DFT results

tetragonal Cd3Hg2S3Te2 (I-4m2, No. 119) by HSE06 → lattice parameter along the a axis 4.375 angstrom, c-axis length 30.65 angstrom, crystal density 6.170 g cm⁻³, nearest-neighbor distance averaged over all atoms 2.633 angstrom, shortest bond length from Te to its first coordination sphere 2.797 angstrom, maximum first-shell Te–neighbour separation r_max 2.801 angstrom
orthorhombic CaPb2Te3 (calcium lead telluride) (Immm, No. 71), +0.5% uniaxial strain along [010] by r²SCAN → lattice parameter along the a axis 4.589 angstrom, unit-cell edge length b 6.525 angstrom, c-axis length 13.81 angstrom, crystal density 6.725 g cm⁻³, nearest-neighbor distance averaged over all atoms 3.233 angstrom, shortest bond length from Ca to its first coordination sphere 3.211 angstrom
LaMoN3 (P21/m) by HSE06 → lattice parameter along the a axis 5.782 angstrom, unit-cell edge length b 3.875 angstrom, c-axis length 7.874 angstrom, crystal density 5.508 g cm⁻³, nearest-neighbor distance averaged over all atoms 1.969 angstrom, lattice parameter β (conventional cell) 108.9 degrees
Ni2In-type Mn2Sn (P63/mmc, No. 194), no spin by PBEsol → lattice parameter along the a axis 4.349 angstrom, c-axis length 4.996 angstrom, crystal density 9.278 g cm⁻³, nearest-neighbor distance averaged over all atoms 2.498 angstrom; vs measured: Mn2Sn (B8, P63/mmc): a = 4.39, c = 5.46 Å
Hf3Ti3Ni4Zn2 (I4/mmm), I4/mmm order with 100% unlike pairs by r²SCAN → lattice parameter along the a axis 4.380 angstrom, c-axis length 19.02 angstrom, crystal density 9.508 g cm⁻³, nearest-neighbor distance averaged over all atoms 2.678 angstrom
orthorhombic Ta2AsP (Imm2, No. 44), Imm2 order with 17% unlike pairs by r²SCAN → lattice parameter along the a axis 3.374 angstrom, unit-cell edge length b 3.387 angstrom, c-axis length 34.81 angstrom, crystal density 11.71 g cm⁻³, nearest-neighbor distance averaged over all atoms 2.560 angstrom
hexagonal RhPdAs (rhodium palladium arsenide) (P-62m, No. 189), -2% uniaxial strain along [0001] by r²SCAN → lattice parameter along the a axis 6.494 angstrom, c-axis length 3.648 angstrom, crystal density 10.63 g cm⁻³, nearest-neighbor distance averaged over all atoms 2.478 angstrom, shortest bond length from As to its first coordination sphere 2.418 angstrom, maximum first-shell As–neighbour separation r_max 2.702 angstrom
Y3O (P6322) by PBEsol → lattice parameter along the a axis 6.099 angstrom, c-axis length 5.553 angstrom, crystal density 5.250 g cm⁻³, nearest-neighbor distance averaged over all atoms 2.419 angstrom
tetragonal TiCo4Al3 intermetallic (P4/mmm, No. 123), +1.2% biaxial strain in the (110) plane by r²SCAN → lattice parameter along the a axis 5.660 angstrom, c-axis length 2.957 angstrom, crystal density 6.391 g cm⁻³, nearest-neighbor distance averaged over all atoms 2.471 angstrom, shortest bond length from Co to its first coordination sphere 2.470 angstrom, maximum first-shell Co–neighbour separation r_max 2.505 angstrom
PbZrO3 (Amm2), -1.5% uniaxial strain along [001] by HSE06 → lattice parameter along the a axis 4.141 angstrom, unit-cell edge length b 5.902 angstrom, c-axis length 5.924 angstrom, crystal density 7.947 g cm⁻³, nearest-neighbor distance averaged over all atoms 2.091 angstrom, shortest bond length from Zr to its first coordination sphere 2.012 angstrom; vs measured: PbZrO3 (Amm2): a = 4.134, b = 5.89, c = 5.897 Å (diffraction, on the paper's own axes); unstrained PbZrO3 (Pbam): density = 8.3 g/cm³
orthorhombic CuGaO2 (copper gallium oxide) (Pna21, No. 33), -2.4% uniaxial strain along [001] by r²SCAN → lattice parameter along the a axis 5.385 angstrom, unit-cell edge length b 6.589 angstrom, c-axis length 5.311 angstrom, crystal density 5.826 g cm⁻³, nearest-neighbor distance averaged over all atoms 1.877 angstrom, shortest bond length from O to its first coordination sphere 1.848 angstrom; vs measured: CuGaO2 (Pna21): a = 5.46, b = 6.61, c = 5.274 Å (293 K, synchrotron powder X-ray diffraction, on the paper's own axes); unstrained CuGaO2 (R-3m): density = 6.034 g/cm³ (X-ray)
tetragonal SrMnAs (strontium manganese arsenide) (P4/nmm, No. 129), at 4.5 GPa by PBEsol → lattice parameter along the a axis 3.851 angstrom, c-axis length 8.147 angstrom, crystal density 5.979 g cm⁻³, nearest-neighbor distance averaged over all atoms 2.595 angstrom
rhombohedral CdTlN3O6 (R3, No. 146) by HSE06 → lattice parameter along the a axis 7.713 angstrom, c-axis length 9.304 angstrom, crystal density 4.727 g cm⁻³, nearest-neighbor distance averaged over all atoms 1.513 angstrom; vs measured: a = 7.62 Å (powder X-ray diffraction)
rhombohedral In2Ga5As6Sb (R3m, No. 160) by r²SCAN → lattice parameter along the a axis 4.146 angstrom, c-axis length 71.26 angstrom, crystal density 5.397 g cm⁻³, nearest-neighbor distance averaged over all atoms 2.486 angstrom
hexagonal NpAlGa intermetallic (P6/mmm, No. 191), +3.6% biaxial strain in the (0001) plane by PBEsol → lattice parameter along the a axis 4.909 angstrom, c-axis length 10.85 angstrom, crystal density 9.794 g cm⁻³, nearest-neighbor distance averaged over all atoms 2.691 angstrom, shortest bond length from Np to its first coordination sphere 2.646 angstrom, maximum first-shell Np–neighbour separation r_max 3.162 angstrom
orthorhombic Ba2SrY3Ag3Sn3 (Imm2, No. 44), +2% biaxial strain in the (100) plane by r²SCAN → lattice parameter along the a axis 5.397 angstrom, unit-cell edge length b 16.90 angstrom, c-axis length 7.935 angstrom, crystal density 6.007 g cm⁻³, nearest-neighbor distance averaged over all atoms 3.296 angstrom, shortest bond length from Sr to its first coordination sphere 3.211 angstrom
hexagonal BaAgBi intermetallic (P63/mmc, No. 194) by PBEsol → lattice parameter along the a axis 4.921 angstrom, c-axis length 9.122 angstrom, crystal density 7.883 g cm⁻³, nearest-neighbor distance averaged over all atoms 3.109 angstrom, shortest bond length from Ba to its first coordination sphere 3.643 angstrom, maximum first-shell Ba–neighbour separation r_max 3.643 angstrom; vs measured: a = 4.942, c = 9.125 Å (293 K, diffraction)
tetragonal Ta5WFe4 intermetallic (P4/mmm, No. 123), at 3 GPa by r²SCAN → lattice parameter along the a axis 3.094 angstrom, c-axis length 15.41 angstrom, crystal density 14.77 g cm⁻³, nearest-neighbor distance averaged over all atoms 2.666 angstrom, mean bond length between the Fe site and its 8 nearest neighbours 2.660 angstrom
TiMoCN (R3m), at 6 GPa by r²SCAN → lattice parameter along the a axis 3.016 angstrom, c-axis length 15.00 angstrom, crystal density 7.159 g cm⁻³, nearest-neighbor distance averaged over all atoms 2.111 angstrom, shortest bond length from C to its first coordination sphere 2.096 angstrom, maximum first-shell C–neighbour separation r_max 2.116 angstrom
hexagonal InAl3S4 (indium aluminum sulfide) (P63mc, No. 186), +2% biaxial strain in the (0001) plane by HSE06+D3 → lattice parameter along the a axis 3.695 angstrom, c-axis length 32.28 angstrom, crystal density 2.819 g cm⁻³, nearest-neighbor distance averaged over all atoms 2.379 angstrom, shortest bond length from Al to its first coordination sphere 2.342 angstrom, maximum first-shell Al–neighbour separation r_max 2.577 angstrom
orthorhombic Sc4Bi3Se (scandium bismuth selenide) (Cmmm, No. 65), P2/m order by r²SCAN → lattice parameter along the a axis 8.343 angstrom, unit-cell edge length b 11.77 angstrom, c-axis length 4.158 angstrom, crystal density 7.203 g cm⁻³, nearest-neighbor distance averaged over all atoms 2.909 angstrom
orthorhombic In5GaP5As (Pmm2, No. 25) by r²SCAN → lattice parameter along the a axis 4.140 angstrom, unit-cell edge length b 4.140 angstrom, c-axis length 17.65 angstrom, crystal density 4.794 g cm⁻³, nearest-neighbor distance averaged over all atoms 2.525 angstrom
cubic perovskite SrTiO3 by PBEsol → lattice parameter along the a axis 3.891 angstrom, crystal density 5.172 g cm⁻³, nearest-neighbor distance averaged over all atoms 2.107 angstrom, shortest bond length from Ti to its first coordination sphere 1.946 angstrom, maximum first-shell Ti–neighbour separation r_max 1.946 angstrom; vs measured: a = 3.905 Å (cubic perovskite, bulk), density = 5.12 g/cm³ (293 K)
monoclinic Ta4ReTe10 (tantalum rhenium telluride) (Cm, No. 8), +1% biaxial strain in the (001) plane by r2SCAN+rVV10 → lattice parameter along the a axis 20.44 angstrom, unit-cell edge length b 3.690 angstrom, c-axis length 10.88 angstrom, crystal density 8.899 g cm⁻³, nearest-neighbor distance averaged over all atoms 2.754 angstrom, shortest bond length from Re to its first coordination sphere 2.692 angstrom